DFT results

formula & space group & system & method & remark & result & observed \\
\hline
rhombohedral CuScS2 & R-3m & - & B1WC & - & computed smallest direct gap 3.122 eV & CuScS2 (P3m1): smallest direct gap 2.3 eV (optical absorption) \\
rhombohedral AgAl5SeS7 & R3m & - & DD-r2SCANH & - & computed smallest direct gap 2.737 eV & - \\
orthorhombic LaCa3NP2 & Immm & - & r2SCAN+rVV10 & - & computed smallest direct gap 0.902 eV & - \\
triclinic Al2In2Li4Se3S5 & P1 & +1% biaxial strain parallel to (100) & CAM-B3LYP & - & computed smallest direct gap 6.255 eV & - \\
monoclinic Ga3In2P4As & Cm & pressurized to 2 GPa & evGW@r2SCAN & - & computed smallest direct gap 2.074 eV & - \\
monoclinic SnCdAg2TeS2Se & Cm & - & SCAN0 & - & computed smallest direct gap 1.556 eV & - \\
monoclinic Lu2Si2S7 & C2/m & - & DFT (LDA) & - & computed smallest direct gap 1.890 eV & - \\
CF-type Al2CaO4 & - & pressurized to 16 GPa & LC-ωPBE & - & computed smallest direct gap 12.71 eV & - \\
monoclinic Ti2HfS6 & C2/m & - & r2SCAN+D3(BJ) & - & computed smallest direct gap 0.524 eV & - \\
monoclinic PbZnCdO4 & P2/m & - & HLE16 & - & computed smallest direct gap 1.107 eV & - \\
triclinic C4H9NO2Se & P-1 & +1% uniaxial strain parallel to [010] & DD-r2SCANH & - & computed smallest direct gap 6.947 eV & - \\
tetragonal SrO2 & I4/mmm & -2% uniaxial strain parallel to [100] & r2SCANh & - & computed smallest direct gap 4.308 eV & - \\
rhombohedral ZrSe2 & R-3m & - & vdW-DF2 & - & computed smallest direct gap 1.102 eV & ZrSe2 (P-3m1): smallest direct gap 1.61 eV \\
Ca3MgZn2N2As2 & Pm & - & DFT-HSE06 & - & computed smallest direct gap 1.184 eV; median optical transition energy 4.833 eV & - \\
tetragonal CaBaTe2 & P4/mmm & constrained to the BaSrTe2 lattice & DFT-HSE06 & - & computed smallest direct gap 2.452 eV & - \\
trigonal Na3Cs3Sb2 & P3m1 & constrained to the Cs3Na3Bi2 lattice & DFT-PBEsol & - & computed smallest direct gap 0.250 eV & - \\
rhombohedral CuRbF6 & R-3 & - & DFT-HSE06 & doubtful: two programs disagree under PBEsol & computed smallest direct gap 2.926 eV & - \\
Na2H2Te & C2/c & - & evGW0@r2SCAN & - & computed smallest direct gap 4.942 eV & - \\
Ag4HgGe2Te7 & Cc & - & DFT-HSE06 & - & computed smallest direct gap 0.669 eV & - \\
monoclinic MoCa2O5 & C2 & - & DFT-PBEsol & - & computed smallest direct gap 3.070 eV & - \\
orthorhombic Al2In2PAs3 & Cmm2 & (001) biaxial strain, ε∥ = +3%, ε⊥ = 0 & HSE03 & - & computed smallest direct gap 1.183 eV & - \\
Ca2AsI & P3m1 & - & DFT-PBEsol & - & computed smallest direct gap 2.056 eV & - \\
triclinic C20H14N2 & P-1 & pressurized to 3 GPa & DFT (LDA) & - & computed smallest direct gap 1.991 eV & - \\
tetragonal Cd2MgS2Se & I4mm & - & DFT-HSE06 & - & computed smallest direct gap 2.333 eV & - \\